Simulation summary

Calculations on ordered Cd0.5Hg0.5Te (P-4m2) with PBE yield an atomic volume of 37.1 Å3/atom.
With PET-OMat-S (machine-learned potential), we obtain for Cr3Te4 (C2/m) (-1% biaxial strain in the (010) plane) an atomic volume of 24.6 Å3/atom.
Calculations on Bi1 Na1 S2 (R-3m) (-0.5% (0001) biaxial strain) with HSE06@PBE yield a calculated energy gap of 2.12 eV. When Bi1 Na1 S2 (alloy, Fm-3m) is measured, the band gap is 1.4 eV (nanostructure, optical absorption).
With PET-OMat-S (machine-learned potential), we obtain for Ge1 Mo1 Si7 W3 (Pm) (-1% (010) biaxial strain) an atomic volume of 13.6 Å3/atom.